Calculated properties

Task: estimate the SevenNet-l3i5 (machine-learned potential) result for YbNiSb (space group F-43m) (-1.2% biaxial strain in the (001) plane).
Answer: volume 21.3 Å³ per atom
In experiments on unstrained YbNiSb (F-43m), the volume is 20.23 Å³/atom (diffraction).

Q: What does revTPSS give for In$_5$Cl$_9$ (space group R-3c, No. 167) (at 3 GPa) (remark: doubtful)?
A: The hole mass (harmonic mean over directions) is 2.897 m_e.

Q: What does PBE give for InGa3AlN5 (space group Cm)?
A: The volume is 12.3 Å³ per atom.

Q: What does LDA give for a sheet of Bi2Se2Te (-1.6% biaxial strain in its plane)?
A: The electron affinity is 4.79 eV.

Task: estimate the PBE result for InAl4P3As2 (space group R3m).
Answer: hole mass (harmonic mean over directions) 0.299 m_e

Q: What does r²SCAN give for ordered Zr$_{0.5}$Ti$_{0.5}$WSi$_2$ (space group Pmm2, No. 25) (at 4 GPa)?
A: The longest distance from Si to its first shell of neighbours is 3.178 Å and the change in volume is -2.415 %.

Task: estimate the PBE result for w-boron nitride (space group P6$_3$mc, No. 186).
Answer: calculated smallest direct gap 8.207 eV
In the lab, BN (hexagonal layered, P63/mmc) shows a smallest direct gap of 6.36 eV (film, 300 K, photocurrent excitation spectroscopy).

Q: What does r²SCAN give for HfVSe$_4$ (space group P-3m1, No. 164)?
A: The density of states within about 0.4 eV of the Fermi level is 0.399 states/eV per atom, the spin polarisation near the Fermi level is 68.46 % and the largest spin moment on one atom is 1.435 μB.

Task: estimate the LDA result for P$_2$TeO$_8$ (space group Pnnm, No. 58) (remark: doubtful: it includes the strain energy of another functional's geometry).
Answer: formation energy -1.80 eV per atom

Task: estimate the rev-vdW-DF2 result for B$_6$N$_5$P (space group Cm, No. 8) (-1.5% biaxial strain in the (001) plane) (remark: doubtful: a label or description may not fit the structure that was computed).
Answer: lattice constant a 13.02 Å, lattice constant c 9.965 Å, density 2.101 g/cm³, mean distance to the nearest neighbour 1.475 Å, shortest distance from P to its first shell of neighbours 1.834 Å and longest distance from P to its first shell of neighbours 1.909 Å

Task: estimate the PBE result for ordered In$_{0.75}$Ga$_{0.25}$As$_{0.5}$P$_{0.5}$ (space group P-4m2, No. 115).
Answer: lowest optical phonon at the zone centre (negative if imaginary) 47.84 cm⁻¹

Q: What does PBE give for δ-TaN (space group Fm-3m)?
A: The density of states within about 0.2 eV of the Fermi level is 0.382 states/eV per atom, the mean Fermi velocity is 10.02 10⁵ m/s, the shear modulus (Hill average) is 106.2 GPa, the Young's modulus (Hill average) is 287.8 GPa, the elastic constant C11 is 704.3 GPa and the elastic constant C12 is 143.9 GPa.
In the lab, TaN (ε, P-62m) shows a Young's modulus of 575.65 GPa (293 K).